LAK on r2SCAN geometries gives an O atom (bonded to 1 In and 3 Zn; 3.26 Å from the defect) at an O vacancy (charge 0; the missing O was bonded to 1 In, 1 Ga and 1 Zn; nearest metals Ga at 1.4 Å, Zn at 1.5 Å, In at 2.8 Å, Ga at 3.3 Å and Zn at 3.5 Å) in amorphous oxide with a metal composition of In:Ga:Zn = 1:1:4 (remark: such values missed their lab check; a learned potential made the glass) an oxygen-17 quadrupolar coupling C_Q of -2.58 MHz.
optB88-vdW//rev-vdW-DF2 predicts that the reaction SiH4* + Cl* → SiH3* + HCl* on Mo(110) precovered with 8.9 Cl per nm² (1.12 nm² cell) (remark: not checked against measurements; an adsorbed state may be short-lived; it may split as it lands; the layer rearranges into a higher form than its reference, and a lower one may exist) has a reaction energy for separately adsorbed reactants and products of 0.93 eV.
PBEsol + non-self-consistent spin-orbit coupling on rescaled r2SCAN geometries gives an unsupported (10-10) film with a thickness of 1.12 nm, made of Pd2Si [P-62m] (14-atomic-layer slab, both surfaces Pd-terminated, unrelaxed spacing of 0.34 Å to the subsurface Si layer, T = 300 K, transport along [0001]) (remark: not checked against measurements) a ballistic electrical conductance per unit transverse length of 4.80 G₀/nm, a ballistic conductance normalised to cross-sectional area of 0.333 ×10¹⁵ S/m², a Sharvin conductance per unit area relative to the bulk value of 0.702 and a fraction of bulk conductivity at the same constant scattering time of 0.514.
transition-state theory on optB88-vdW//r2SCAN+rVV10 predicts that (cyclopentadienyl)tris(dimethylamido)hafnium adsorbed on a full inhibitor layer of butyl(dimethylamino)dimethylsilane (bound by SiMe2(nBu)(NMe2) + H* → SiC6H15* + C2H7N; 2.5 per nm²) on amorphous HfO2 with 6.7 OH per nm² (1.19 nm² cell) (remark: not checked against measurements; one patch of a glass that a learned potential made; with estimated vibrations) has an Arrhenius activation energy of molecular desorption at 250 °C of 0.95 eV, a lg(k_des/s⁻¹), molecular desorption, T = 150 °C of 7.7, a lg(k_des/s⁻¹), molecular desorption, T = 250 °C of 9.9 and a lg(k_des/s⁻¹), molecular desorption, T = 350 °C of 11.4.
optB88-vdW//rev-vdW-DF2 predicts that C2 surface species on a Mo5Si3(110) slab with silicon termination (remark: the same calculation in rev-vdW-DF2 missed its lab check) has an E_form using CH4 gas and H2 gas as references of 4.22 eV.
r2SCAN+rVV10//rev-vdW-DF2 predicts that the reaction COH* → OH* + C* on Mo/Si-terminated tetragonal MoSi2(110) (remark: the same calculation in rev-vdW-DF2 missed its lab check) has an E_a from the adsorbed reactant of 0.88 eV.
transition-state theory on r2SCAN+rVV10 gives MoCl5 adsorbed on a full inhibitor layer of pivalic acid (bound by tBuCOOH + NH2* → C5H9O2* + NH3; 3.4 per nm²), less one molecule per cell, on amorphous Si3N4 with 4.3 NH2 and 4.3 NH per nm² (1.16 nm² cell, gas at 10 Pa) (remark: not checked against measurements; one patch of a glass that a learned potential made; the slab has a lower form; with estimated vibrations) a log10(equilibrium coverage) of the molecularly adsorbed species at 400 °C, as a fraction of sites and with reactions neglected of -6.8.
HSE06-D3//r2SCAN+rVV10 predicts that H2S adsorbed on a bare amorphous InGaZnO4 slab (coverage 0.86 per nm², reacted: split into SH (on Zn) and H (on O), 1 S-H bond opened) (remark: not checked against measurements; one small patch, and a learned potential made the glass; other products may be lower) has an adsorption energy with surface reaction, referenced to the gas-phase molecule (exothermic negative) of -2.14 eV.
transition-state theory with Eckart tunneling on ωB97M-V//ωB97X-D3(BJ) gives the gas-phase abstraction Rh(acac)(cod) + OH → Rh(CH3C(O)CHC(CH2)O)(cod) + H2O (acac: acetylacetonate, cod: 1,5-cyclooctadiene) (remark: not checked against measurements; part of the path wasn't followed, so the barrier may be higher; overstated, as the saddle lies below the reactants) a log₁₀ of the second-order rate constant (cm³ molecule⁻¹ s⁻¹) in the infinite-pressure limit at 100 °C of -12.4, a log₁₀ of the second-order rate constant (cm³ molecule⁻¹ s⁻¹) in the infinite-pressure limit at 200 °C of -12.7, a log₁₀ of the second-order rate constant (cm³ molecule⁻¹ s⁻¹) in the infinite-pressure limit at 300 °C of -12.9 and a log₁₀ of the second-order rate constant (cm³ molecule⁻¹ s⁻¹) in the infinite-pressure limit at 400 °C of -13.0.
scalar-relativistic r2SCAN predicts that an isolated pair of neutral As and Tc atoms (lowest electronic state found, spin-unrestricted) has a ⟨S^2⟩ at 0.7 Å separation of 0.00, a ⟨S^2⟩ at 0.8 Å separation of 0.00, a ⟨S^2⟩ at 0.9 Å separation of 0.00, a ⟨S^2⟩ at 1 Å separation of 0.00, a ⟨S^2⟩ at 1.1 Å separation of 0.00 and a ⟨S^2⟩ at 1.2 Å separation of 0.26.
ωB97M-V//PBE0-D3(BJ) gives the gas-phase reaction Ga(dmap)3 + H2O → Ga(OH)(dmap)2 + Hdmap (dmap: 1-dimethylamino-2-propoxo) (remark: not checked against measurements) a reaction enthalpy change, ΔH_rxn (298 K) of 1.7 kJ/mol, a ΔG (298 K, 1 bar) of -16 kJ/mol, a ΔG (500 K, 1 bar) of -30 kJ/mol and a ΔG (700 K, 1 bar) of -44 kJ/mol.
r2SCAN+rVV10 gives Pd lattice-matched in-plane to an Pt(110) substrate (remark: this method missed its lab check on wetting; the slab's magnetism may be an artefact) a monolayer binding energy per adatom, relative to atoms in vacuum, for the first ML (> 0 if bound) of 4.73 eV.
r2SCAN-D4//ωB97X-D3(BJ) predicts that the gas-phase dissociation V(OiPr)2 → V(OiPr) + OiPr (remark: not checked against measurements) has a bond strength (BDE, 0 K) of 4.70 eV.
HSE06-D3(BJ)//r2SCAN+rVV10 gives the etch step (*O)SiF3 + HCl(g) + NH3(g) → *OH + NH3(g) + SiClF3(g) (HCl breaking the last Si-O back bond, with NH3 as the proton's relay; once the site has reacted with 2 HF) on a-SiO2 surface with OH coverage of 4.1 nm⁻² (scission of the 1.60 Å bond at the Si with starting bonds Si-F 1.56, 1.57, 1.57 Å and Si-O 1.60 Å, in-plane cell area 1.45 nm²) (remark: one patch of a glass that a learned potential made; one site of one small amorphous model; the surface is metastable, as it has a lower form) a calculated electronic gap of the starting thin slab model, counting surface states of 7.52 eV, an E_HOMO (slab, before reaction, vs. vacuum) of -9.15 eV, an energy of the lowest unoccupied state of the initial slab, referenced to vacuum of -1.62 eV, a calculated thin-slab E_gap incl. surface states after reaction and desorption of any volatile product of 7.53 eV, a highest occupied orbital energy ε_HOMO of the slab relative to E_vac (post-step, any volatile product removed) of -8.93 eV and an E_LUMO − E_vac of the slab (after the step, any gaseous product desorbed) of -1.40 eV.
scalar-relativistic MP2 gives the isolated neutral Ar–Hf diatomic system (collision treated classically, repulsive wall only, lowest state found, as a function of relative translational energy) (remark: not checked against measurements) a transport cross-section σ_tr at E = 100 eV of 4.29 Å², a transport cross-section σ_tr at E = 300 eV of 2.58 Å² and a transport cross-section σ_tr at E = 1000 eV of 1.37 Å².
transition-state theory on r2SCAN+rVV10 gives Mo(CO)6 adsorbed on bare cubic TaN(100), distorted (1.54 nm² slab cell, gas phase at 10 Pa) (remark: not checked against measurements; a structure isn't fully relaxed; the ideal slab's distortion is peculiar to this cell) a log10(equilibrium coverage) of the molecularly adsorbed species at 250 °C, as a fraction of sites and with reactions neglected of 0.0.
ωB97X-D3(BJ) predicts that gaseous CrOCl4⁺ (doublet, rearranged, cation of: tetrachlorooxochromium) has a minimum Hirshfeld atomic spin population ρ_s(Cl) of 0.00 and a max. Hirshfeld spin on any one Cl atom of 0.11.
scalar-relativistic CCSD(T) predicts that the isolated neutral Kr–Ba diatomic system (spin-polarized (unrestricted), lowest state found) (remark: unlike r2SCAN's) has a twice the total spin projection (2S_z) at 1.3 Å of 2, a twice the total spin projection (2S_z) at 1.5 Å of 0.00 and a twice the total spin projection (2S_z) at 1.6 Å of 0.00.
HSE06-D3(BJ)//r2SCAN+rVV10 predicts that the reaction O-H* + MoCl5 → O-MoCl4* + HCl at a full inhibitor layer of benzotriazole (bound by benzotriazole + OH* → C6H4N3* + H2O; 3.6 per nm²), less one molecule per cell, on a-Al2O3 with a surface OH coverage of 7.2 per nm² (slab cell with a surface area of 1.11 nm²) (remark: not checked against measurements; one patch of a glass that a learned potential made; the slab has a lower form) has a ΔE_r for non-interacting reactants going to non-interacting products of -1.31 eV.
r²SCAN gives CsCl-type RhAl(110) exposed to 4.0 oxygen atoms per nm², deposited randomly, post-deposition annealed (averaged over 2 independent structures, in-plane cell area 100 Å²) a mean interatomic distance of bonded Al–O pairs linking added atoms and substrate of 1.77 Å and a mean interatomic distance of bonded Rh–O pairs linking added atoms and substrate of 2.25 Å.
ωB97M-V without VV10//ωB97X-D3(BJ) gives gaseous GaFCl2 (name: dichlorofluorogallium) a dipole moment of 0.92 D.
r2SCAN+rVV10 predicts that (Sr, Hf)-codoped w-AlN with Sr on 25% and Hf on 25% of cation sites (zero stress, single Al24Sr12Hf12N48 SQS, monodomain state) (remark: not checked against measurements) has an elastic constant C11 of 211 GPa, an elastic constant C12 of 115 GPa, an elastic constant C13 of 101 GPa, an elastic constant C33 of 158 GPa and an elastic constant C44 of 66 GPa.
GGA-PBEsol predicts that fcc NbH2 has an a of 4.518 Å. When NbH2 (Fm-3m) is measured, a = 4.53 Å (300 K, experimental value quoted in a review table).
r2SCAN+rVV10 gives a Na substitutional on W (NaW) in 2H-WSe2 [P63/mmc] (remark: the spin is unsure) an unpaired electron count at charge 0 of 1 and a local magnetic moment on the Na atom in charge state 0, within its PAW sphere of 0.00 μ_B.
transition-state theory on rev-vdW-DF2//r2SCAN+rVV10 gives the reaction Ge2H6(g) → Ge2H5* + H* (dissociative adsorption) at the two atoms of one dimer (bare Si and bare Si) on clean Si(001)-(2×1) (lateral cell area of 2.36 nm²) (remark: r2SCAN+rVV10 missed its lab check on barriers) a log10 k_ads→TS (k in s⁻¹) at 800 °C of 10.6 and a log10 k_ads→TS (k in s⁻¹) at 1000 °C of 10.8.
r2SCAN-D4//ωB97X-D3(BJ) gives gaseous HfCpF3 (name: (cyclopentadienyl)trifluorohafnium) (remark: not checked against measurements; the ion is at best metastable) a VDE (anion) of 1.31 eV.
HSE gives (Ca, Ta)-codoped w-AlN with Ca on 16.7% and Ta on 8.33% of cation sites (zero stress, single Al36Ca8Ta4N48 SQS, monodomain state) (remark: not checked against measurements) an elastic constant C11 of 290 GPa, an elastic constant C12 of 125 GPa, an elastic constant C13 of 112 GPa, an elastic constant C33 of 247 GPa and an elastic constant C44 of 85 GPa.
ωB97X-D3(BJ) gives the gas-phase reaction WCl5 + SiH(NH2)3 → WHCl4 + SiCl(NH2)3 (second reactant: a molecular model of a hydride on nitride; surface modeled: silicon nitride) a W-H distance (new bond, first product) of 1.68 Å, a MBO of the newly formed W–H bond in product 1 of 0.93, a net atomic charge of W in the first product by Hirshfeld partitioning of 0.49 e, a r_Si–Cl (new bond in product 2) of 2.07 Å, a MBO(Si–Cl) for the new bond in the second product of 1.10 and a q(Si) (Hirshfeld, second product) of 0.44 e.
r²SCAN predicts that (111) cleavage of Ag [Fm-3m] (bulk interplanar distance at the cut d = 2.37 Å) has a decohesion stress at 1.05 Å opening without atomic relaxation of 8.93 GPa, a decohesion stress at 1.4 Å opening without atomic relaxation of 6.34 GPa, a decohesion stress at 1.9 Å opening without atomic relaxation of 3.70 GPa, a decohesion stress at 2.6 Å opening without atomic relaxation of 1.60 GPa and a decohesion stress at 3.6 Å opening without atomic relaxation of 0.38 GPa.
a collision-limit estimate on PBE0-D3(BJ) predicts that the gas-phase reaction BiMe2(OiPr) → BiMe2 + OiPr (remark: not checked against measurements) has an upper bound on log10(k∞/s⁻¹) at 200 °C of -7.9, an upper bound on log10(k∞/s⁻¹) at 300 °C of -3.2 and an upper bound on log10(k∞/s⁻¹) at 400 °C of 0.2.
GGA-PBEsol predicts that (Gd,Ge):HfO2, tetragonal P42/nmc, 12.5% Gd plus 6.25% Ge cation-site substitution with compensating vacancies on 3.12% of O sites (zero stress, one Hf26Gd4Ge2O62 special quasirandom structure (SQS)) (remark: the same calculation in r2SCAN+rVV10 missed its lab check; the tetragonal cell is distorted, and is tetragonal only on average) has an energy relative to the polar orthorhombic Pca2_1 phase of -38.7 meV per formula unit.
RPBE predicts that a gallium dangling bond back-bonded to three arsenic atoms near the interface of HfO2 with the (110) surface of GaAs (1.0 Å into the GaAs from interface 1, the upper (110) face of GaAs against HfO2, total charge 0, reaction: Ga• + H2 → Ga-H + H) (remark: one path at one site in one model; the H2 is bound to the site; the released atom ends up bonded, not free; not checked against measurements) has an energy of the reaction-path starting point relative to the neutral dangling bond and H2 at infinite separation of 0.73 eV, an E_TS relative to neutral DB + H2(g) of 1.43 eV and a reaction energy for infinitely separated reactants and products of 1.73 eV.